compound; space group; case; theory; calculated E_gap [eV]; experiment
In4PAs2Sb; P3m1, No. 156; -; HSE06; 0.00; -
MgCdSn2O6; R3, No. 146; 2.5 GPa; HSE06@PBE; 3.42; -
Sn4S5SeTe2; Cm; +4.5% biaxial strain in the (010) plane, other dimensions held; PBE; 0.00; -
inverse spinel Mg2TiO4; Imma; -; PBEsol; 2.63; -
WSSe; P-6m2, No. 187; (0001) biaxial strain, ε∥ = +4.5%, ε⊥ = 0; PBE; 0.23; WSSe (P3m1): optical gap = 1.9 eV (film, 1 layer, 0 K, photoluminescence)
Pd2In; P6_3/mmc, No. 194; -; PBE; 0.00; -
Ga3PAsSb; Imm2, No. 44; ε = +2.4% along [001], all other strain components zero; GLLB-SC; 0.52; -
zinc-blende GeC; F-43m, No. 216; -; GW (G0W0 from PBE); 2.27; -